With LDA (VWN), we obtain for a (100) surface slab of indium bismuthide (InBi) (thickness: approx. 10 Å) a theoretical VBM–CBM gap of 0.0 eV. With WC, we obtain for the (0001) surface of aluminum sulfide (Al<sub>2</sub>S<sub>3</sub>) (R-3c) (8.2 Å thick film) an electron affinity of 4.9 eV. Calculations on the (100) surface of GeSi3 (C2/m) (18.9 Å film, hydrogen-capped) with HSE06 yield a theoretical direct band gap of 1.478 eV. With SevenNet-0 (machine-learned potential), we obtain for the (010) surface of HfZrO4 (Pc) (15.1 Å film) a surface energy per unit area of 1.5 J/m2. With PET-OMat-S (machine-learned potential), we obtain for neutral S<sub>W</sub> in a sheet of tungsten disulfide (WS<sub>2</sub>) (36-atom simulation cell, W-rich chemical potentials) a formation enthalpy of 7.1 eV. With r2SCAN+rVV10, we obtain for a sheet of SnGeTeSe (remark: doubtful) an ionization energy of 4.7 eV. Calculations on a two-dimensional crystal of Sc<sub>2</sub>Ge<sub>2</sub>S<sub>5</sub> (P-3m1) (2L) with rev-vdW-DF2 yield an ionization energy of 6.2 eV. Calculations on I substituting for S (next to 3 Mo) in MoVS4 (P-6m2) (1 in 16) with r2SCAN+D3(BJ) yield a DOS near E<sub>F</sub> (about ±0.4 eV) of 0.241 states/eV per atom, a spin polarization near E<sub>F</sub> of -40.54 %, a net magnetic moment of the simulation cell (spin only) of 3.199 μ_B and a highest spin magnetic moment among all atomic sites of 0.748 μ_B. With PBEsol, we obtain for hafnium germanate (HfGeO<sub>4</sub>) (P2/c) an incompressibility of 183 GPa. Experiment gives HfGeO4 (I41/a) a bulk modulus of 242 GPa (high-pressure angle-dispersive powder X-ray diffraction). Calculations on the (11-20) surface of PbSnSSe (R3m) (6.4 Å thick film) with PBEsol yield an ionization energy of 4.2 eV. With PBE, we obtain for the (11-20) surface of CsCrS2 (R-3m) (7.3 Å film) an ionization energy of 2.7 eV. With PBEsol, we obtain for CaFeP2O7 (P-1) a highest spin magnetic moment among all atomic sites of 3.361 μ_B. With PBE, we obtain for the (10-10) surface of TiCrP (P-62m) (5.5 Å thick film) (remark: doubtful) a work function φ of 4.1 eV. With PBE, we obtain for neutral v<sub>Pt</sub> in PtCuAl<sub>3</sub> (P3m1) (30-atom host supercell) an average nearest-neighbor outward relaxation at the defect site of -0.065 Å and a max. displacement of host atoms of 0.159 Å. Calculations on SbAsNb2O8 (Pm) with MACE-MPA-0+D3(BJ) (machine-learned potential) (remark: doubtful: the cell and its end members may not have kept one structure) yield an AsNbO<sub>4</sub>–SbNbO<sub>4</sub> mixing energy (Pmn21 endmembers as reference) of -2.791 meV per atom. Calculations on the (001) surface of magnesium oxide (MgO) (8.5 Å thick film) with HSE06@PBE yield an electron affinity of 1.5 eV. As measured, MgO (Fm-3m) has an electron affinity of 1 eV. With PBE, we obtain for the (110) surface of RhCoAl<sub>2</sub> (P4/mmm) (8.3 Å thick film) a work function φ of 4.8 eV. With PBEsol, we obtain for AuSn<sub>2</sub>Sb<sub>2</sub> (P-1) a lattice parameter along the a axis of 6.421 Å, a length of lattice vector b of 6.624 Å and a lattice parameter c of 6.805 Å. With LDA, we obtain for the (100) surface of ordered PbSe<sub>0.6</sub>Te<sub>0.4</sub> (C2/m) (6.4 Å thick film) (remark: doubtful: it includes the strain energy of another functional's geometry) a surface energy per unit area of 0.6 J/m2. With PBEsol, we obtain for PtSSe (P3m1) (remark: doubtful) a DOS near E<sub>F</sub> (about ±0.4 eV) of 0.197 states/eV per atom. With PBEsol, we obtain for the (100) surface of ordered Ge<sub>0.5</sub>Si<sub>0.5</sub>O<sub>2</sub> (Pmn2<sub>1</sub>) (4.2 Å thick film) a mean nearest-neighbor separation of 1.702 Å, a z<sub>max</sub> − z<sub>min</sub> of the slab's atomic positions of 4.860 Å and a minimum nearest-neighbour distance of 1.536 Å. Calculations on WC-type MoN (P-6m2) with PBE yield a lattice parameter along the a axis of 2.873 Å and a lattice parameter c of 2.852 Å. Experimentally, it has a = 2.86, c = 2.8 Å (Bh (WC type)). Calculations on Te substituting for Se in Sn2S3Se (Imm2) (1 in 4) with PET-OMat-S (machine-learned potential) yield an energy of substitution of 0.5 eV. Calculations on Zr<sub>2</sub>Fe (I4/mcm) with PBEsol yield a DOS near E<sub>F</sub> (about ±0.2 eV) of 1.017 states/eV per atom.